First-principles data

formula & symmetry & system & functional & volume [Å³/atom] & experimental value \\
\hline
Al$_{4}$Bi$_{2}$Se$_{7}$ & P$\bar{1}$ & non-spin-polarized & r²SCAN & 29.1 & - \\
Ta$_{4}$InBi$_{8}$Y$_{3}$O$_{28}$ & P2/m & - & r2SCANh & 14.3 & - \\
FeO & Immm & - & r2SCAN+U & 10.2 & FeO (R-3m): volume = 10.05 Å³/atom (10 K, diffraction) \\
Hf$_{2}$CaN$_{3}$ & Pnma & - & r²SCAN & 12.3 & - \\